Simulation summary

crystal & space group & theory & room-temperature resistivity [μΩ·cm] & experiment \\
\hline
NbSe3 & P21/m & PBEsol & 250 & - \\
antiperovskite Mn₃PtN & - & PBEsol & 120 & Mn3PtN (Pm-3m): resistivity = 109 μΩ cm (film, 5 nm, 295 K, DC four-point probe) \\
Sr₂ZnSn₃ & P6₃/mmc & PBEsol + SOC & 86 & - \\
Co₆Ge₂Si & Amm2 & PBEsol & 120 & - \\
cubic Laves phase SrPd₂ & - & r2SCAN & 19 & - \\
D022 hafnium trialuminide & - & r2SCAN & 10 & - \\
NiAs-type chromium antimonide & - & PBEsol & 35 & resistivity = 57 μΩ cm (300 K) \\
ThCo & Cmcm & PBEsol + SOC & 18 & - \\
Co₂FeAl & P4/mmm & PBEsol & 5 & - \\
Nb₄NiSi & P4/mcc & r2SCAN & 93 & - \\
Mg2PtSi & P63/mmc & PBEsol + SOC & 15 & - \\
Co₈N & Fm3̄m & PBEsol & 25 & - \\
Y₃In₅ & Cmcm & r2SCAN & 44 & - \\
DyPtAs & P6₃/mmc & r2SCAN & 46 & - \\
TbSnGe & Cmcm & r2SCAN & 19 & - \\
Y3Ir2AuIn3 & P-62m & r2SCAN & 43 & - \\
Ti₄Ru₅Zn & P4/mmm & r2SCAN & 12 & - \\
Ca2Pt2Ga & C2/c & r2SCAN & 40 & - \\
Sc₃Si₅ & Fdd2 & r2SCAN & 38 & - \\
Nb₁₀Si₆C & P3̄1m & r2SCAN & 47 & - \\
fluorite-type PtGa₂ & Fm3̄m & r2SCAN & 11 & resistivity = 19.05 μΩ cm (single crystal, 293 K, four-probe) \\
TbNiC₂ & Amm2 & r2SCAN & 66 & - \\
NiIn₂ & Fm3̄m & r2SCAN & 5 & - \\
MnRh₄In₃ & P4/mmm & PBEsol & 7 & - \\